Simulation summary

According to SCAN0, ordered Ga<sub>0.5</sub>Al<sub>0.5</sub>As<sub>0.5</sub>Sb<sub>0.5</sub> (space group #26) (under biaxial strain of -0.5% in the (100) plane) has a theoretical lowest direct bandgap of 1.655 eV, a strain energy per atom of 0.866 meV atom⁻¹ and an average in-plane stress (σ<sub>xx</sub> + σ<sub>yy</sub>)/2 (tensile > 0) of -0.738 GPa.
At the r²SCAN level, Fe2CoGe (space group P4/mmm) shows a density of states within about 0.2 eV of the Fermi energy of 0.639 states/eV per atom, a Fermi-surface average of v<sub>F</sub> of 4.255 10⁵ m/s, a degree of spin polarisation around E<sub>F</sub> of -44.91 % and a largest local spin magnetic moment μ<sub>spin</sub> of 2.896 Bohr magnetons.
At the PET-OMAD-S (machine-learned potential) level, BaVSbO<sub>6</sub> (space group #149) shows a G<sub>VRH</sub> of 36.38 GPa, a Young's modulus (Voigt–Reuss–Hill average) of 96.23 GPa, an elastic stiffness c11 of 196.4 GPa, an elastic stiffness c12 of 104.3 GPa, an elastic stiffness c13 of 50.01 GPa and an elastic stiffness c33 of 94.80 GPa.
At the optB88-vdW level, Au<sub>3</sub>Zn (space group #65) shows a V/N of 17.3 Å³ per atom. In experiments on Au3Zn (Cmce), the volume is 16.26 Å³/atom (diffraction).
At the GGA-PBEsol level, KAgSe (space group #194) shows a formation energy per atom of -0.66 eV atom⁻¹.
According to MS-B86bl, NaLiSeO<sub>4</sub> (space group #82) has a theoretical bandgap of 4.48 eV.
According to HSE03+SOC, TiTaCr<sub>4</sub> (space group #216) (under biaxial strain of +2% in the (110) plane) has a V/N of 13.5 Å³ per atom.
At the HSE level, TaSb<sub>2</sub> (space group #129) shows a theoretical bandgap of 0.00 eV. In the lab, TaSb2 (C2/m) shows a band gap of 0 eV (a metal, no gap).
At the HISS level, ordered In<sub>0.25</sub>Ga<sub>0.5</sub>Al<sub>0.25</sub>Sb<sub>0.75</sub>As<sub>0.25</sub> (space group #1) shows a theoretical bandgap of 1.31 eV.
At the HISS level, CrZnAl<sub>2</sub> (space group #119) (remark: doubtful: a missing or small moment may come from starting with too little spin, or none) shows an elastic stiffness c33 of 282.9 GPa and an elastic stiffness c44 of 120.0 GPa.
At the r²SCAN level, LiInTe2 (space group P-3m1) shows a harmonic average of the effective mass of holes over crystal directions of 0.370 m₀.
At the B3LYP level, ordered Zn<sub>0.5</sub>Cd<sub>0.5</sub>Ga<sub>2</sub>O<sub>4</sub> (space group #12) (strained +3.6% in shear between [001] and [010]) shows a theoretical bandgap of 3.01 eV.
At the LDA level, NaAlI4 (space group I-4) (remark: doubtful) shows a CBM effective mass of 0.41 m₀.
According to PBEsol0+SOC, ordered Mg<sub>0.5</sub>Hg<sub>0.5</sub>SnAs<sub>1.5</sub>P<sub>0.5</sub> (space group #1) has a V/N of 26.3 Å³ per atom.
At the rVV10 level, TaWSe2Te2 (space group P3m1) shows a formation energy per atom of -0.32 eV atom⁻¹.
At the PET-OMat-S (machine-learned potential) level, Y3Sb2Se (space group P-3m1) shows a bulk elastic modulus of 62 GPa.
According to GGA-PBEsol, CaRhZn (space group #74) has a bulk elastic modulus of 96 GPa.
According to r²SCAN, SrIrZn<sub>2</sub> (space group #160) has a V/N of 22.1 Å³ per atom.
According to LDA (VWN), Ta<sub>2</sub>V<sub>3</sub>Cu (space group #166) has a theoretical bandgap of 0.00 eV.
At the PET-OMat-S (machine-learned potential) level, PtRh<sub>5</sub> (space group #189) shows a bulk elastic modulus of 252 GPa.
At the PET-OMat-S (machine-learned potential) level, BeZnGe<sub>2</sub>Sb<sub>3</sub>P (space group #1) shows a V/N of 25.3 Å³ per atom.
According to PET-OMat-S (machine-learned potential), In<sub>3</sub>Pb (space group #221) has an elastic stiffness c11 of 27.95 GPa, an elastic stiffness c12 of 35.25 GPa and an elastic stiffness c44 of 0.21 GPa.
According to mBJ, Mg<sub>5</sub>CdO<sub>6</sub> (space group #187) has a strong optical absorption onset E<sub>onset</sub> at 10 μm⁻¹ of 6.363 eV, an optical reflectance for 589 nm light of 5.308 %, an index of refraction at 589 nm of 1.599, an optical extinction coefficient at a wavelength of 589 nm of 0.000, an index of refraction at 193 nm of 1.758 and an optical extinction coefficient at a wavelength of 193 nm of 0.164.
According to MACE-MPA-0 (machine-learned potential), TaTiSi (space group #139) has a formation energy per atom of -0.58 eV atom⁻¹.